First-principles data

InY5Te4, (001) film, ~9 Å thick, indexed on the ordered crystal's axes, outermost In replaced by Al
functional: GGA-PBEsol
calculated Eg: 0.00 eV

TiLiSi2O6 clinopyroxene (C2/c), (110) surface plane, d_slab = 12.6 Å
functional: HSE06 hybrid DFT
calculated Eg: 2.72 eV

GaMn2W (Fm-3m), (110) surface plane, d_slab = 4.1 Å
functional: r2SCAN meta-GGA
calculated Eg: 0.00 eV

Sc3LaAs4Te4 (Pm)
functional: CAM-B3LYP
remark: doubtful
calculated Eg: 2.42 eV

CdSbO2Cl (P21/m)
functional: r2SCAN meta-GGA
calculated Eg: 2.88 eV

MgAgP (F-43m), (110) surface, 8.6 Å film
functional: HSE06 hybrid DFT
calculated Eg: 0.79 eV

Cr2SnSi3 (C2)
functional: HSE06 hybrid DFT
calculated Eg: 0.42 eV

Ti4CO5 (C2/m)
functional: HISS
calculated Eg: 0.00 eV

Au8Ge (I4/mmm), (110) surface, 12.3 Å film
functional: GGA-PBEsol
calculated Eg: 0.00 eV

Ba3GeO (I4/mcm)
functional: r²SCANh
calculated Eg: 0.51 eV
experiment: Ba3GeO (orthorhombic inverse perovskite, Pnma): band gap = 0.58 eV (ceramic, 300 K, diffuse reflectance)

V2CGe (R3m), (11-20) surface, 5.9 Å film
functional: GGA-PBEsol
calculated Eg: 0.00 eV
experiment: bulk V2CGe (MAX phase, P63/mmc): band gap = 0 eV (a metal, no gap)

RuIr3Pt2Ni2Si8 (Cm)
functional: GGA-PBEsol
calculated Eg: 0.00 eV

CaWO4 (I41/a)
functional: HSE06 hybrid DFT
calculated Eg: 5.59 eV

MgCN2 (I-42d), (110) surface, 15.8 Å film
functional: HSE06 hybrid DFT
remark: doubtful: the cells may differ in a second way, such as a distortion that only some of them made, so their differences needn't come from the stated change
calculated Eg: 5.34 eV

AlZn3Y4 (R-3m), (10-10) surface plane, d_slab = 5.8 Å
functional: HSE06 hybrid DFT
calculated Eg: 0.00 eV

Sn2MgAs2 (R-3m), (11-20) surface plane, d_slab = 8.1 Å
functional: r2SCAN meta-GGA
calculated Eg: 0.24 eV

BeP2 (P41212), (001) surface plane, d_slab = 4.2 Å
functional: GGA-PBEsol
calculated Eg: 1.32 eV

Sn2InAg (P4/mmm), (110) surface plane, d_slab = 7.0 Å
functional: HSE06 hybrid DFT
calculated Eg: 0.00 eV

CoTeI (Pmmn), sheet, 3 layers
functional: r2SCAN meta-GGA
calculated Eg: 0.00 eV

ZrAuInTe3, (010) film, ~8 Å thick, indexed on the ordered crystal's axes, outermost In replaced by Tl
functional: MS1
calculated Eg: 0.00 eV

VCu (Pmma)
functional: GGA-PBEsol
calculated Eg: 0.00 eV

Cr2CO (Cmcm)
functional: HSE06 hybrid DFT
calculated Eg: 0.00 eV

Al2Mo4WTa (R-3m), (11-20) surface plane, d_slab = 11.1 Å
functional: GGA-PBEsol
calculated Eg: 0.00 eV

Al4InP5 (I-4), (100) surface plane, d_slab = 8.8 Å
functional: AM05
calculated Eg: 0.49 eV